crystal & space group & method & remark & result & experiment \\
\hline
La2HgThO6 & R-3m & HSE06 & - & theoretical smallest direct gap 3.87 eV; calculated density 7.69 g/cm3; formation energy ΔE$_{cp}$ relative to the most competing phases -7 meV/atom & - \\
sodium barium orthovanadate (NaBaVO$_{4}$) & P2$_{1}$/c & r2SCAN+U & - & theoretical smallest direct gap 4.37 eV & - \\
Cu$_{2}$In$_{2}$TiS$_{4}$ & P4$_{2}$/mcm & HSE06 & - & theoretical smallest direct gap 1.87 eV & - \\
LiMgAlF$_{6}$ & P$\bar{3}$1c & HSE06 & - & theoretical smallest direct gap 10.30 eV & - \\
Ca$_{2}$AlAsS$_{2}$ & R3m & HSE06 & - & theoretical smallest direct gap 2.66 eV & - \\
TlSb4F13 & I-4 & HSE06 & - & theoretical smallest direct gap 6.30 eV & - \\
YCuS$_{2}$ & P2$_{1}$2$_{1}$2$_{1}$ & HSE06 & - & theoretical smallest direct gap 2.33 eV & - \\
Cs2TiS6 & C2/c & HSE06 & - & theoretical smallest direct gap 2.35 eV & - \\
RbLaS2 & R-3m & HSE06 & - & theoretical smallest direct gap 3.78 eV & - \\
La$_{2}$MgZrO$_{6}$ & R$\bar{3}$ & HSE06 & - & theoretical smallest direct gap 6.08 eV & - \\
BeB2C2 & P-4m2 & PBE & - & theoretical smallest direct gap 2.24 eV & - \\
lanthanum iodide (LaI$_{3}$) & Cmcm & HSE06 & - & theoretical smallest direct gap 2.89 eV; theoretical band gap including spin-orbit coupling 2.38 eV & band gap = 3.3 eV \\
B2 rubidium bromide & - & HSEsol & - & theoretical smallest direct gap 5.41 eV; calculated density 4.07 g/cm3; formation energy ΔE$_{cp}$ relative to the most competing phases 30 meV/atom & RbBr (Fm-3m): band gap = 7.7 eV (single crystal); RbBr (face-centred cubic, Fm-3m): density = 3.35 g/cm³ \\
KNaO & P-1 & HSE06 & - & theoretical smallest direct gap 3.10 eV & - \\
HoLuSc$_{2}$O$_{6}$ & Amm2 & optB86b-vdW & 4f levels left out & theoretical smallest direct gap 2.63 eV & - \\
RuP3 & P-1 & r2SCAN & - & theoretical smallest direct gap 0.33 eV & - \\
Ba$_{2}$YBiO$_{6}$ & R$\bar{3}$ & r2SCANh & - & theoretical smallest direct gap 3.75 eV; calculated density 7.06 g/cm3; formation energy ΔE$_{cp}$ relative to the most competing phases -96 meV/atom & - \\
sodium perrhenate (NaReO$_{4}$) & I4$_{1}$/amd & HSE06 & - & theoretical smallest direct gap 5.56 eV & - \\
rhombohedral lanthanum tungsten nitride & - & HSE06 & - & theoretical smallest direct gap 2.24 eV & smallest direct gap = 2.2 eV (powder) \\
lead fluorobromide (PbBrF) & P4/nmm & PBE0 & - & theoretical smallest direct gap 4.25 eV; calculated density 7.39 g/cm3; formation energy ΔE$_{cp}$ relative to the most competing phases -20 meV/atom & - \\
Ba$_{4}$Nb$_{2}$O$_{9}$ & P$\bar{3}$m1 & HSE06 & - & theoretical smallest direct gap 4.54 eV & - \\
KAu$_{3}$S$_{2}$ & P6$_{3}$mc & HSEsol & - & theoretical smallest direct gap 3.02 eV; calculated density 6.89 g/cm3 & - \\
NaGd(SO$_{4}$)$_{2}$·H$_{2}$O & P3$_{2}$21 & r2SCAN+rVV10 & - & theoretical smallest direct gap 4.85 eV & - \\
Li$_{2}$AgLuCl$_{6}$ & C2 & HSE06 & - & theoretical smallest direct gap 5.39 eV & - \\